Computed values

## AlBi2FeO6 in P4/mmm, P = 6 GPa
optB88-vdW results
magnetic moment: 0.2 μB/atom

## MnZn4Se5 in R3m
DFT-PBEsol results
magnetic moment: 0.5 μB/atom

## V2MnCo in P4/mmm
DFT-PBEsol results
magnetic moment: 0.4 μB/atom

## Co5Ru in P-3m1
DFT (LDA) results
magnetic moment: 1.3 μB/atom

## CrNbTe4, 2D sheet
DFT-PBE results
magnetic moment: 0.4 μB/atom

## AsClFeZn in Cm, in the MnZnAsCl lattice
PBE+D3(BJ) results
magnetic moment: 0.0 μB/atom

## bcc cobalt
DFT-PBE results
magnetic moment: 1.8 μB/atom
experiment: saturation moment per atom 1.41 μB (bcc)

## MnNi2Pt in Pmm2, (010) plane strained biaxially by -2.4%
DFT-PBEsol results
magnetic moment: 1.2 μB/atom

## FeNi2Rh in R-3m
DFT-PBEsol results
remark: doubtful
magnetic moment: 1.2 μB/atom

## HfO6RuSr2 in I4/m, -2.4% uniaxial strain parallel to [110]
revPBE results
magnetic moment: 0.2 μB/atom

## CdNiTe4Ti, 2D sheet
DFT (r2SCAN) results
magnetic moment: 0.3 μB/atom

## NbO4V in Pmma
DFT-PBE results
magnetic moment: 0.3 μB/atom

## NiPt2Ru in P4/mmm
DFT-PBE results
magnetic moment: 0.1 μB/atom

## SrCoAl4 in Cmcm
DFT-PBE results
magnetic moment: 0.0 μB/atom

## Fe3Pt2Re3 in Amm2, -4.5% uniaxial strain parallel to [001]
DFT-PBE results
magnetic moment: 0.4 μB/atom

## BaCo2LaO6 in P4/mmm, FM
DFT (r2SCAN) results
remark: doubtful
magnetic moment: 0.5 μB/atom
experiment: Ba0.5La0.5CoO3 (P4/mmm): saturation moment per atom 0.3 μB (5 K, SQUID magnetometry)